DFT results

r2SCAN, with independent particles predicts that cubic V3W in Fm-3m, no. 225 has an optical constant k of the film at 365 nm of 3.21 and a real part of the film's complex refractive index at 365 nm of 3.58.
DD-RSH-CAM predicts that rhombohedral Ho2I2Sn in R-3m, no. 166 (remark: 4f levels left out) has a calculated difference between the lowest direct and fundamental band gaps (E_dir − Eg) in DD-RSH-CAM of 0.55 eV.
a Pourbaix diagram (r2SCAN+rVV10, with tabulated energies of ions and oxides) gives In2BiAs in P-4m2 (pH: 7) a Pourbaix decomposition energy at pH 7 and 1.23 V of 4.05 eV/atom, a mole fraction of constituent elements other than O and H leached or evolved as gas at 1.23 V, pH 7 of 0.00 % and a V(O-containing solid products)/V(parent) at pH 7, E = 1.23 V of 1.5.
phonons at Γ and the response to a field (r2SCAN) gives rhombohedral HgS2Zn in R3m, no. 160 a zero-frequency dielectric constant ε(0) given to AMSET of 14.0 and an effective polar phonon frequency in energy units of 25 meV.
r2SCAN, from the optical spectrum gives HfNb3C4 in Cmmm an intraband plasma frequency of 5.93 eV.
DFT-r2SCAN gives ZrTa2C3 in P-3m1 a crystallographic density Dx of 11.59 g cm⁻³, a decomposition energy ΔEd (compound minus competing phases) of 0 meV atom⁻¹, a cohesive energy of 8.24 eV/atom and a total DOS at the Fermi energy of 0.27 per eV per atom.
DFT-r2SCAN gives wurtzstannite CdCu2GeS4 a lattice contribution to the thermal conductivity along a at 300 K (Boltzmann transport, r2SCAN functional) of 4.91 W/mK, a lattice thermal conductivity along the b axis at 300 K (BTE, r2SCAN) of 3.88 W/mK, a c-axis lattice thermal conductivity at 300 K from the Boltzmann transport equation with r2SCAN of 4.77 W/mK, a cutoff MFP giving half of the total lattice thermal conductivity at 300 K by the BTE with the r2SCAN meta-GGA of 147.5 nm, a κL (avg., isotopically pure, 300 K, r2SCAN-BTE) of 4.58 W/mK and a proportion of heat-carrying phonon scattering due to four-phonon interactions in an r2SCAN BTE calculation at 300 K of 15.9 %.
DFT-r2SCAN predicts that rhombohedral In2SY2 in R-3m, no. 166 has a plasma frequency anisotropy ωp,mid/ωp,max along the principal axes of 1, a solar absorption efficiency of a flat surface of 40 %, a daylight transmittance at a film thickness of 10 nm of 36 %, a negative of the ratio of the real to the imaginary part of the permittivity at 633 nm of 0.42, a reflectance (633 nm) of 59 % and a difference in reflectivity between polarization directions at a wavelength of 633 nm of 8 points.
DFT-HSE06 gives monoclinic Ge2KO6Y in C2/c, no. 15 a calculated minimum vertical gap between the valence and conduction bands of 5.50 eV, a calculated Eg (with SOC) of 5.49 eV, a crystallographic density Dx of 4.24 g cm⁻³ and a decomposition energy ΔEd (compound minus competing phases) of -9 meV atom⁻¹.
DFT-r2SCAN gives wurtzite-stannite CdCu2S4Si a net magnetic moment μ of 0.00 μB per atom.
HSE06, of the electrons alone, at long wavelengths gives orthorhombic Ca2O4Sn in Pbam, no. 55 an optical birefringence of 0.055 and a real part of the refractive index of 1.865.
r2SCAN+rVV10 gives tetragonal GeSc2Te4 in I-42d, no. 122 a formation energy per atom of -0.93 eV/atom.
DFT-r2SCAN gives PrAu2In4 in Pnma (remark: 4f moments left out) a net magnetic moment μ of 0.00 μB per atom.
Boltzmann equation in the hybrid HSE06, with As's mass set to 121.8 gives Mg2InAsN4 in Pmn21 (temperature: 300, mass of: As, mass: 121.8) an average lattice thermal conductivity at 300 K from the Boltzmann transport equation (HSE06, mass of one element changed) of 41.37 W/mK, a phonon thermal conductivity κph in the best heat-conducting direction at 300 K from HSE06 Boltzmann transport, with the mass of one atomic species altered of 47.89 W/mK, a lattice thermal conductivity along the least conductive direction at 300 K (BTE, HSE06, atomic mass of one element changed) of 31.71 W/mK, a phonon thermal conductivity anisotropy (highest/lowest direction) at 300 K from the Boltzmann equation in HSE06, with mass substitution on one element of 1.51, a mean lattice thermal conductivity κl at 300 K from HSE06 Boltzmann transport, with all elements monoisotopic and one assigned a different mass of 41.97 W/mK and a mean relative phonon linewidth at 300 K (BTE, HSE06, one element's mass changed) of 0.52 %.
DFT-r2SCAN predicts that the (130) facet of orthorhombic La3Si3Zn in Cmcm, no. 63 has a work function of 3.18 eV.
r2SCAN+rVV10 gives calcite-type BInO3 a formation energy per atom of -2.34 eV/atom.